DFT results

r2SCAN gives rhombohedral Pt3VO4F3 [#146] a net magnetic moment of 0.00 μB/atom.
vdW-DF gives MgZn2O3 [Imm2] (-2% uniaxial strain along [010]) a hole mass (harmonic mean over directions) of 0.743 m_e.
mBJ predicts that monoclinic ordered Ge1.5Si1.5N4 [#6] ((001)-plane biaxial strain: -3%) has a computed band gap of 4.48 eV.
r²SCAN+SOC predicts that orthorhombic NbSi2C2Sn [#44] (3 GPa) has a density of states within about 0.2 eV of the Fermi level of 0.407 states/eV per atom.
WC predicts that Bi2AlFeO6 [R3] (-3% uniaxial strain along [0001]) (remark: not the ground state) has a largest spin moment on one atom of 3.711 μB, an energy relative to the unstrained cell of 4.915 meV/atom and a uniaxial stress, positive in tension of -4.574 GPa.
TPSS predicts that orthorhombic ordered Mg0.625Cd0.375S [#35] (remark: doubtful: it includes the strain energy of another functional's geometry) has an energy relative to the P-4 order of 1.767 meV/atom.
PBEsol gives monoclinic Sn2GeSiO8 [#5] ((001)-plane biaxial strain: -0.5%) a lattice constant a of 7.005 Å, a lattice constant b of 6.993 Å, a lattice constant c of 7.684 Å, a density of 4.113 g/cm³, a mean distance to the nearest neighbour of 1.742 Å and a shortest distance from Si to its first shell of neighbours of 1.639 Å.
LAK gives trigonal MgGe2TiTe5 [#156] (+1.5% [1-100]/[0001] shear strain) a net magnetic moment of 0.03 μB/atom.
PBEsol predicts that rock-salt HfN [Fm-3m] (-3% uniaxial strain along [001]) (remark: without LO-TO splitting) has a highest zone-center phonon frequency of 604 cm-1.
r2SCAN predicts that orthorhombic SrCaZrRuO6 [#47] (remark: doubtful) has a net magnetic moment of 0.20 μB/atom.
PBE+U predicts that trigonal Ag14Mn2O9 [#143] has a largest spin moment on one atom of 4.530 μB.
PBE predicts that trigonal Hf2Zr [#164] (1 GPa) has a density of states within about 0.2 eV of the Fermi level of 0.849 states/eV per atom.
LDA (VWN) predicts that Li2TaSbO6 [P4/m] (remark: doubtful) has a hole mass (harmonic mean over directions) of 1.683 m_e.
PBEsol predicts that monoclinic MgCd2HgSe4 [#8] has a mean electron effective mass of 0.06 m_e.
PBE predicts that trigonal IrCo2 [#164] ([0001] axis strained by +2.4%, remaining dimensions unchanged) (remark: not the ground state) has a net magnetic moment of 1.18 μB/atom.
PBE+D3(BJ) gives monoclinic titanium trisulfide [#11] ((001)-plane biaxial strain: -1.5%) a longest distance from Ti to its first shell of neighbours of 2.579 Å and a strain normal to the (001) plane of 0.622 %.
PBE+D3(BJ) gives beta-gallium(II) sulfide a volume of 21.4 Å³/atom. In experiments on GaS (P63/mmc), the volume is 21.57 Å³/atom (diffraction).
r²SCAN+rVV10 gives monoclinic ordered Ge0.8Si0.2 [#12] (remark: doubtful: it includes the strain energy of another functional's geometry) a formation energy of 0.02 eV/atom.
PBE0@PBE predicts that monoclinic In3AlB2N6 [#8] has a computed smallest direct gap of 2.403 eV.
r²SCAN+rVV10 predicts that 2H-tungsten diselenide [#194] ((0001)-plane biaxial strain: -2.25%) (remark: without LO-TO splitting) has a highest zone-center phonon frequency of 315 cm-1. In experiments on unstrained WSe2 (P63/mmc), the highest zone-centre phonon is 310 cm⁻¹ (resonant Raman scattering).
LDA predicts that trigonal GaInAsBi [#156] has a density of 6.707 g/cm³, a mean distance to the nearest neighbour of 2.554 Å, a lattice constant a of 4.334 Å, a lattice constant c of 7.130 Å and a mean distance from the Bi site to its 4 nearest neighbours of 2.730 Å.
r2SCAN predicts that cubic double perovskite Sr2CdWO6 [#225] has a density of 6.770 g/cm³, a mean distance to the nearest neighbour of 2.138 Å, a lattice constant a of 8.227 Å and a shortest distance from W to another atom of 1.907 Å.
PBEsol gives tetragonal Pb2ZrSnO6 [#99] (7.5 GPa) a lattice constant a of 5.711 Å, a lattice constant c of 4.115 Å, a density of 8.914 g/cm³ and a mean distance to the nearest neighbour of 2.117 Å.
PBE+D3 gives wurtzite aluminium phosphide [#186] (remark: without LO-TO splitting) a highest zone-center phonon frequency of 435 cm-1.